Computed values

Compound  Space group  System  experiment  Functional  Remark  Result
CuNi<sub>2</sub>Sn  #123  P4/mmm ordered phase, 67% dissimilar pairs  -  PET-OMat-S (machine-learned potential)  -  E<sub>f</sub> -0.08 eV atom⁻¹
AgLaO<sub>2</sub>  #166  at a pressure of 5 GPa  -  PBEsol  -  average volume per atom 18.1 A^3/atom
pyrite-type ruthenium(IV) sulfide  #205  -  volume = 14.72 Å³/atom (diffraction)  PBE  -  average volume per atom 15.0 A^3/atom
InP (indium monophosphide)  -  +1% axial strain in the [111] direction  unstrained InP (zinc blende, F-43m): band gap = 1.34 eV (300 K)  GW (G₀W₀@PBE)  -  calculated min. direct gap 1.216 eV
ordered Mg<sub>0.5</sub>Zn<sub>0.5</sub>O  #6  -  -  SevenNet-0 (machine-learned potential)  -  average volume per atom 12.3 A^3/atom
Al<sub>3</sub>W  #139  -  -  PBE  -  electronic density of states near the Fermi level (within about 0.2 eV) 0.677 states/eV per atom; Fermi-surface average of v<sub>F</sub> 3.845 10⁵ m/s
BiO<sub>6</sub>RuSr<sub>2</sub>  #123  -  -  PBE  doubtful  largest atomic spin magnetic moment 1.842 μ_B
Al  Fm-3m  -  volume = 16.41 Å³/atom (diffraction)  PW91  -  average volume per atom 16.6 A^3/atom
Au<sub>2</sub>TlY  #225  at a pressure of 1 GPa  -  PBEsol  -  average volume per atom 20.8 A^3/atom
W2S3Te  Imm2  -  -  PET-MAD-S 1.6 (machine-learned potential)  doubtful: it includes the strain energy of another functional's geometry  E<sub>f</sub> -0.69 eV atom⁻¹
In4Te2SeS  P3m1  -  -  PBE+D3(BJ)  -  average volume per atom 31.1 A^3/atom
CoO<sub>2</sub>Pt delafossite  -  -  -  PBEsol  -  average volume per atom 10.1 A^3/atom
CdLaLiP<sub>2</sub>  #47  at a pressure of 10 GPa  -  PBEsol  -  maximum distance from Cd to its first-shell neighbors 2.758 angstrom; change in cell volume -10.41 %
B1 lead monosulfide  -  +2.4% [001] uniaxial strain, lateral dimensions fixed  unstrained PbS (halite, Fm-3m): electron mass = 0.16 m_e  PBE  -  electron effective mass m* 0.14 m₀
cubic Rb2KInF6  -  -  -  PBE  -  harmonic mean of the directional hole effective masses 2.194 m₀
Zn2STe  P3m1  -2.25% uniaxial strain along [1-100]  unstrained ZnS0.5Te0.5 (alloy): band gap = 2.36 eV  LDA (VWN)  doubtful: the gap is so narrow that the bands may be crossed or inverted  calculated bandgap 0.02 eV
HfSeTe  #156  -  -  optB88-vdW  -  electronic density of states near the Fermi level (within about 0.2 eV) 0.197 states/eV per atom
Al<sub>2</sub>GaInO<sub>6</sub>  #8  -  -  PBE+D3(BJ)  -  electron effective mass m* 0.31 m₀
AlPS<sub>4</sub> (aluminium thiophosphate)  #112  +2.4% biaxial strain in (001), no Poisson relaxation  -  PBE+D3(BJ)  -  average nearest-neighbor distance 2.109 angstrom; minimum first-shell distance around P 2.075 angstrom; maximum distance from P to its first-shell neighbors 2.075 angstrom
TaWN2  P3m1  +2% uniaxial strain along [0001], other dimensions held  -  r2SCAN  -  average nearest-neighbor distance 1.993 angstrom; minimum first-shell distance around Ta 2.001 angstrom; maximum distance from Ta to its first-shell neighbors 2.094 angstrom
PtS<sub>2</sub>Se<sub>2</sub>Ti  #156  -  -  PBE+D3(BJ)  -  average volume per atom 20.0 A^3/atom
La2RuTiO6  Fm-3m  -  -  SevenNet-l3i5 (machine-learned potential)  -  lowest zone-center optical phonon frequency (negative if imaginary) -227.0 cm^-1
BiN<sub>4</sub>Sc<sub>2</sub>Ta  #187  -3% axial strain in the [1-100] direction  -  PBE  -  electronic density of states near the Fermi level (within about 0.2 eV) 0.276 states/eV per atom; strain-induced change in total energy 11.52 meV per atom; uniaxial stress σ (positive in tension) -10.11 GPa
Mg<sub>2</sub>MnO<sub>8</sub>Ta<sub>2</sub>  #15  -  -  PBE+U  -  magnetization M 0.00 μ_B/atom